First-principles data

orthorhombic TiGeO4 (Cmmm) (at 5 GPa) was studied in GW (G0W0@PBEsol), where its calculated smallest direct gap equals 3.033 eV.
Within SevenNet-0 (machine-learned potential), SnSiO3 (R32) is found to have an energy of formation of -1.71 eV/atom.
In3GaTe4 (P3m1) (-1% biaxial strain in the (0001) plane) was studied in r²SCAN+D3(BJ), where its lattice constant a equals 4.210 Å, its lattice constant c equals 17.72 Å, its density equals 5.645 g/cm³, its mean distance to the nearest neighbour equals 2.743 Å, its shortest distance from Ga to its first shell of neighbours equals 2.608 Å and its longest distance from Ga to its first shell of neighbours equals 2.712 Å.
As measured, SrTiO3 (Pm-3m) has an electronic permittivity of 5.8 (powder, infrared reflectivity fit). As measured, SrTiO3 (cubic, Pm-3m) has a refractive index of 2.38 (at 656.3 nm). tetragonal strontium titanium oxide (I4/mcm) was studied in GGA-PBE, where its lowest optical phonon at the zone centre (negative if imaginary) equals -132.3 cm⁻¹, its mean electronic relative permittivity equals 6.350 and its long-wavelength refractive index (mean over directions) equals 2.520.
In experiments on Ag3In (Pm-3m), the volume is 17.79 Å³/atom (diffraction). Within WC, alpha′-Ag3In (Pm-3m) is found to have a volume of 18.1 Å³/atom.
Within GGA-PBEsol, beta′-AuZn (at 15 GPa) is found to have a density of states within about 0.2 eV of the Fermi level of 0.225 states/eV per atom, a mean Fermi velocity of 14.74 10⁵ m/s, a Drude plasma energy (mean over directions) of 9.814 eV and a resistivity times mean free path, ρλ (mean over directions) of 7.766 10⁻¹⁶ Ω m².
Within mBJ, scheelite-type PbWO4 (I41/a) (at 6 GPa) is found to have a hole mass (harmonic mean over directions) of 1.341 m_e.
Experiment gives unstrained TiO2 (rutile, P42/mnm) a smallest direct gap of 3.2 eV. Within HSE, rutile TiO2 (P42/mnm) (-3% biaxial strain in the (110) plane) is found to have a calculated smallest direct gap of 3.517 eV.
Within GGA-PBE, a 2D form of Sn2S3Se is found to have a mean distance to the nearest neighbour of 2.618 Å, a height between the outermost atoms of 3.104 Å, a lattice constant a of 3.738 Å, a lattice constant b of 6.467 Å and a mean distance from the Sn site to its 6 nearest neighbours of 2.632 Å.
Within WC, MnPtNi6 (P4/mmm) is found to have a net moment of 0.92 μB/atom.
Within MACE-MPA-0 (machine-learned potential), SnSiO4 (R-3m) is found to have an energy of formation of -2.14 eV/atom.
Within SevenNet-l3i5 (machine-learned potential), tetragonal Al2BiAs (P-4m2) is found to have a volume of 28.9 Å³/atom.
Within LDA, cubic Li2Y (Fd-3m) is found to have a Poisson's ratio (Hill average) of 0.351, a longitudinal speed of sound in a polycrystal of 3.900 km/s, a transverse speed of sound in a polycrystal of 1.867 km/s and an elastic Debye temperature of 223.8 K.
Pb5C4Ge (R3m) was studied in LDA, where its density of states within about 0.2 eV of the Fermi level equals 0.318 states/eV per atom.
Within MACE-MPA-0 (machine-learned potential), hexagonal ScCo4Si (P-6m2) (remark: without LO-TO splitting) is found to have a top optical phonon of 404 cm-1.
CoPd3Ni2Si3 (I-4m2) (at 12 GPa) was studied in r²SCAN, where its calculated band gap equals 0.00 eV.
Within LDA, tetragonal LaScAl2O6 (P4/mmm) is found to have a bulk modulus of 225 GPa.
Within HSE, a 2D form of Sb2S3 (antimony(III) sulfide) is found to have a calculated smallest direct gap of 1.364 eV.
hexagonal TiSiC2 (P63mc) (+2% biaxial strain in the (0001) plane, other dimensions held) was studied in PET-OMAD-S (machine-learned potential), where its energy relative to the unstrained cell equals 11.92 meV/atom and its mean in-plane stress, positive in tension equals 7.801 GPa.
Within GGA-PBEsol, tetragonal MnFeCo2 (P4/mmm) is found to have a net moment of 2.21 μB/atom.
Within rev-vdW-DF2, rhombohedral Cu2Bi2PNCl2 (R3m) (at 1.5 GPa) is found to have a density of states within about 0.2 eV of the Fermi level of 0.655 states/eV per atom.
RhCo (P3m1) was studied in SevenNet-l3i5 (machine-learned potential) (remark: without LO-TO splitting), where its top optical phonon equals 335 cm-1.
hexagonal MoVS4 (P-6m2) was studied in PBE+D3(BJ), where its net moment equals 0.13 μB/atom.
In the lab, unstrained GaAs (zincblende, F-43m) shows a band gap of 1.42 eV (300 K, modulated photoreflectance). Within HSE, wurtzite GaAs (P63mc) (-1.5% biaxial strain in the (0001) plane) is found to have a calculated smallest direct gap of 1.360 eV.